CdHgSSe (No. 16), 2 + 2 superlattice by PET-MAD-S 1.6 (machine-learned potential) => V/N 28 Å³/atom
La2MnCoGe2 (P-4m2) by GGA-PBEsol (remark: doubtful) => V/N 20 Å³/atom
SnPtSSeTe2 (No. 156), 2 + 2 superlattice by PBE+D3(BJ) => V/N 24 Å³/atom
Pb2CGe (No. 160) by optB88-vdW (remark: doubtful: it includes the strain energy of another functional's geometry) => formation energy from the elements 1.0 eV per atom
GeBrI, sheet, two layers, turned 180°, I over Br by HSE (remark: doubtful) => valence band maximum below the vacuum level 6.9 eV
AgCu3Ni2Sn2 (No. 25) by SevenNet-l3i5 (machine-learned potential) => V/N 15 Å³/atom
YScAlInN4 (No. 8), 1 + 1 superlattice by r²SCAN => electron effective mass 0.46 m₀
WN (No. 194) by GGA-PBEsol => V/N 10 Å³/atom; vs experiment: WN (P-6m2): volume 10.23 Å³/atom (diffraction)
Ru4CuNi (No. 164), 2 + 2 superlattice by GGA-PBEsol => V/N 13 Å³/atom
L12 Ni3Pt by GGA-PBE => V/N 12 Å³/atom
ordered Ti0.5Zr0.5N (No. 187) by GGA-PBEsol => near-Fermi-level density of states (DOS, window half-width ≈ 0.4 eV) 0.293 states/eV per atom
TiW2VC2 (No. 6) by r²SCAN => mean W–neighbor distance (3 nearest neighbors) 2.092 Å